Simulation summary

With HISS, we obtain for NaScO2 (space group I-42d) a volume of 15.1 Å3/atom. Experimentally, NaScO2 (R-3m) has a volume of 11.77 Å³/atom (diffraction).
With r2SCAN, we obtain for ZnPd2Cu (space group Fm-3m, #225) a volume of 13.5 Å3/atom.
Calculations on Ag2BiAsO6 (space group C2) with optPBE-vdW yield a volume of 14.4 Å3/atom.
Calculations on SnHgSe2 (space group R3m, #160) with rVV10 yield a volume of 31.7 Å3/atom.
Calculations on FePd4Au (space group Pmmm, #47) with HSE06 yield a volume of 15.1 Å3/atom.
With MS0, we obtain for InGaAl2N4 (space group R3m) a volume of 11.9 Å3/atom.
With HSE06+D3(BJ), we obtain for HfSnSe4 (space group C2/m, #12) a volume of 24.5 Å3/atom.
Calculations on ZnHg4S4Te (space group I-4, #82) with mBEEF yield a volume of 26.3 Å3/atom.
With r2SCAN, we obtain for MoCu6Zn (space group P4/mmm, #123) a volume of 12.3 Å3/atom.
With r2SCAN+D3(BJ)-ATM, we obtain for copper (Cu) (+2% uniaxial strain along [001]) a volume of 11.3 Å3/atom. In experiments on unstrained Cu (Fm-3m), the volume is 11.81 Å³/atom (diffraction).
With SCAN, we obtain for TiNiCuAl (space group F-43m, #216) (at 8 GPa) a volume of 12.2 Å3/atom.
Calculations on TaTiMo2P4 (space group Pmm2, #25) with HSE06 yield a volume of 14.7 Å3/atom.